cubic AlIrTaLi (F-43m), under an applied pressure of 12 GPa by PBEsol -> volume 13.4 Å³ per atom
L12 InPt3 by HSE06 -> volume 16.1 Å³ per atom [experiment: volume = 15.86 Å³/atom (diffraction)]
MoVW2 (F-43m) by WC -> volume 15.0 Å³ per atom
monoclinic ZnCu2GeSe3Te (Cm) by PBEsol -> volume 22.6 Å³ per atom
cubic ZnW2Se4 (Fd-3m) by HSE06 -> volume 20.8 Å³ per atom
cubic Pt3V (Pm-3m) by r2SCAN+rVV10 -> volume 14.7 Å³ per atom [experiment: volume = 14.49 Å³/atom (diffraction)]
rhombohedral GaLuSe2 (R-3m) by r2SCAN -> volume 25.6 Å³ per atom
tetragonal AlAu8 (I4/mmm) by r2SCAN+rVV10 -> volume 16.9 Å³ per atom
monoclinic Pt2FeZr (C2/m) by PET-OMat-S (machine-learned potential) -> volume 15.6 Å³ per atom
Mg2LaPd2 (Fmmm) by r2SCAN -> volume 21.5 Å³ per atom
BeCd4S5 (I-4), at 2 GPa by PET-OMAD-S (machine-learned potential) -> volume 21.5 Å³ per atom
hexagonal Zn2IrGe (P6_3/mmc) by r2SCAN -> volume 15.4 Å³ per atom